Computed values

Calculations on CaBr3 (P-1, no. 2) with PBEsol yield a min. optical phonon freq. at Γ (imag. as negative) of 37.55 cm-1, a relative permittivity ε_r (electronic contribution, averaged over directions) of 4.331 and a long-wavelength refractive index n_∞ averaged over polarisation directions of 2.081. With HSE06+D3(BJ), we obtain for Hf2Sn3S4Se6 (P3m1, no. 156) a calculated E_g^dir of 1.652 eV and a harmonic average of the effective mass of holes over crystal directions of 0.293 m_e. Calculations on InGaP2 (R3m) with TM yield a cell volume per atom of 22.7 Å³/atom. With OFR2, we obtain for NaTiFeBiO6 (R3, no. 146) (remark: doubtful: it includes the strain energy of another functional's geometry) an enthalpy of mixing ΔH_mix from the R3 end members NaFe2BiO6 and NaTi2BiO6 of 51.17 meV/atom. With PBEsol on HSE06 bands with spin–orbit coupling, we obtain for alpha-beryllium monoxide (+1% [11-20] uniaxial strain) an isotropically averaged electron mobility μ_e at 300 K of 460.8 cm²/Vs, an electron mobility along the stress direction at 300 K of 462.4 cm²/Vs and an average electron mobility perpendicular to the stress at 300 K of 460.0 cm²/Vs. Calculations on NiAlH6 (R-3) with PBEsol yield a bulk elastic modulus of 33 GPa. Calculations on Cd2AsI (I-42d, no. 122) (same cell size and shape as Cd2AsBr) with r²SCAN yield a min. optical phonon freq. at Γ (imag. as negative) of 15.78 cm-1. Calculations on Ti2Pt3 (C2/m, no. 12) with PBEsol yield a ΔE_f of -0.92 eV/atom. Calculations on Cs2HgI (Cmcm) (on the lattice of Cs2HgBr) with r²SCAN yield a min. optical phonon freq. at Γ (imag. as negative) of 11.21 cm-1. Experiment gives WCl6 (R-3) at ambient pressure a highest zone-centre phonon of 409 cm⁻¹ (powder, 295 K, FT-Raman). With rVV10, we obtain for alpha-tungsten(VI) chloride (P = 4 GPa) (remark: without LO-TO splitting) a top zone-centre optical mode of 406 cm-1. With r2SCAN+SOC, we obtain for Zn3SnS2Se2 (Cmmm, no. 65) a DOS within ~0.2 eV of E_F of 0.149 states/eV per atom. When Cd (P63/mmc) at ambient pressure is measured, the volume is 21.59 Å³/atom (diffraction). With optB86b-vdW, we obtain for hcp elemental cadmium (P = 1.5 GPa) a cell volume per atom of 21.2 Å³/atom. Calculations on Ti2Zn2NiCuAl2 (P-4m2) with r²SCAN yield a ΔE_f of -0.33 eV/atom. Calculations on CrSnO2 (P63/mmc) (+0.75% biaxial strain in the (11-20) plane) with r²SCAN yield a lattice strain Δd/d_0 of the (11-20) planes of -0.595 %. With mTASK, we obtain for ordered Mg0.2Zn0.8S (I-4, no. 82) an electron effective mass m* of 0.28 m_e. Calculations on CsVTe2 (C2/c) with PBEsol yield a cell volume per atom of 37.3 Å³/atom.